According to GLLB-SC, Ca2 O4 Ti1 in I4/mmm (remark: doubtful) has a CBM effective mass of 0.74 mₑ.
According to HSE06 hybrid DFT, H2 La1 O4 Yb1 in Pm (-2.4% (100) biaxial strain) has a cell parameter a of 4.404 Å, a b of 3.630 Å, a c-axis lattice parameter of 5.999 Å, a ρ_calc of 6.869 g/cm3, an average nearest-neighbor distance ⟨dNN⟩ of 1.614 Å and a minimum distance from Yb to its nearest neighbors of 2.214 Å.
At the PET-OMat-S (machine-learned potential) level, LaAu2CuGa2 in P-3m1 shows a lowest Γ-point phonon frequency excluding acoustic modes (imaginary reported as negative) of 27.31 1/cm.
According to r2SCAN meta-GGA, Ga2 Hf6 Rh1 in P6̄2m has a ρ_calc of 12.42 g/cm3, an average nearest-neighbor distance ⟨dNN⟩ of 2.784 Å, a cell parameter a of 7.809 Å, a c-axis lattice parameter of 3.324 Å and an average Ga-site bond length (9 nearest neighbors) of 2.911 Å.
According to r2SCAN meta-GGA, brookite titanium(IV) oxide has a d_max from Ti to its first coordination shell of 2.054 Å.
According to r2SCAN meta-GGA, Al4 Cu1 Ti2 in R3̄m has a ρ_calc of 4.114 g/cm3, an average nearest-neighbor distance ⟨dNN⟩ of 2.667 Å, a cell parameter a of 4.353 Å, a c-axis lattice parameter of 19.72 Å and an average Ti-site bond length (11 nearest neighbors) of 2.812 Å.
According to PET-OMat-S (machine-learned potential), La1 Ni1 O3 in Imma has an atomic volume of 11.7 Å³/atom. Experimentally, La1 Ni1 O3 (R-3c) has a volume of 11.25 Å³/atom (diffraction).
According to DFT (PBEsol), Cu3 S4 Sb1 in P4̄3m (atomic ordering with P4̄2m symmetry) (remark: doubtful: a label or description may not fit the structure that was computed) has a near-Fermi-level density of states (DOS, window half-width ≈ 0.4 eV) of 0.354 states/eV per atom and a ΔE vs. P4̄3m order of -0.011 meV/atom.
At the AM05 level, O7 Sc2 Sr3 in I4/mmm (remark: doubtful: the average over energy may be far from the value at the Fermi level itself, and can even change the other way) shows a near-Fermi-level density of states (DOS, window half-width ≈ 0.4 eV) of 0.912 states/eV per atom.
According to HSE12s, Fe3 La1 O9 Sr2 in P3̄m1 has a largest single-site spin moment (m_max) of 4.075 Bohr magnetons. Experimentally, Fe3 La1 O9 Sr2 (P-3c1) has an ordered moment of 2.53 μB (for Fe, 5 K, neutron powder diffraction).
At the DFT (PBEsol) level, TiTaGe2Si2 in F222 shows an atomic volume of 14.8 Å³/atom.
According to rev-vdW-DF2, ZrTaNi4Te6 in Pm has a calculated bandgap energy of 0.00 eV.
At the r2SCAN meta-GGA level, InAl11O17 in P63/mmc (+2% biaxial strain in the (10-10) plane) shows an energy relative to the unstrained structure of 8.541 meV/atom and an average in-plane normal stress (+ tensile, − compressive) of 6.212 GPa.
At the r2SCAN meta-GGA level, Be1 P4 Si2 Zn1 in Fmm2 shows a ρ_calc of 2.993 g/cm3 and an average nearest-neighbor distance ⟨dNN⟩ of 2.208 Å.
According to DFT (PBEsol), Cd4 Pb1 S5 in R3m has a calculated bandgap energy of 1.20 eV.
At the GFN1-xTB (tight binding) level, Pt4 S1 Se9 Ti1 in P3m1 (remark: doubtful: it relaxed to a cell whose proportions differ from the given one's by over 8%) shows an atomic volume of 18.3 Å³/atom.